Simulation summary

According to r2SCAN+SOC, a neutral Ru monovacancy (next to 2 Ir and 10 Ru) in Ru-Ir compound Ru5Ir (P-62m) (supercell of 36 atoms) has a N(E) within ~0.4 eV of EF of 0.846 states/eV per atom.

According to DFT (r2SCAN), a (001) slab of zirconium cobalt germanide (Zr2CoGe) (P2_1/m) (6.9 Å thick film) has a surface formation energy of 1.77 J/m².

According to Stillinger-Weber (force field), CdHg8S4Se6Zn (C222) has a bulk modulus K of 58 GPa.

According to r2SCAN+rVV10, niobium aluminum boride (Nb4AlB) (P4/mcc) has a calculated bandgap of 0.00 eV.

According to HSE12s, AsBaCaCdP (Cmc2_1) has a calculated smallest direct gap of 1.583 eV.

According to DFT (r2SCAN), a neutral In antisite on the Cu site in Ir-Cu-In compound IrCuIn4 (P4/mmm) (supercell of 24 atoms) has a mean outward relaxation of the nearest neighbours around the defect of 0.177 angstrom and a largest displacement of a host atom of 0.178 angstrom.

At the DFT (PBEsol) level, Ag3Hg2In3Se6Te2 (P1) shows an excess enthalpy over a mechanical mixture of P-4 Ag3Hg2In3Te8 and P-4 Ag3Hg2In3Se8 of 7.866 meV per atom.

According to HSE06+D3(BJ), a sheet of Mo2S5TeW (Cm) (thickness of 3 layers) has a calculated bandgap of 0.41 eV.

According to AM05, the (100) surface of Cu2SnS3 (Cmc21) (11.4 Å film) has an IP of 4.93 eV. In experiments on Cu2SnS3 (Cc), the ionisation energy is 5.18 eV (powder, photoemission yield spectroscopy).

At the DFT (r2SCAN) level, Ni3Sn2Bi (Cmcm) shows a N(E) within ~0.4 eV of EF of 0.487 states/eV per atom.

According to DFT (PBEsol), the Ba-Zn-Al compound Ba2ZnAl (R3m) has a C13 of 6.69 GPa, a C33 of 23.38 GPa, a C44 of 2.36 GPa, a Poisson's ratio from the Hill-averaged bulk and shear moduli of 0.338, a longitudinal wave velocity of the polycrystalline aggregate of 2.198 km s⁻¹ and a transverse elastic wave velocity in the polycrystal of 1.088 km s⁻¹.

According to MACE-MPA-0 (machine-learned potential), a (110) slab of Mg-Y-Au compound MgY2Au (P4/mmm) (12.9 Å thick film) has a surface formation energy of 0.86 J/m².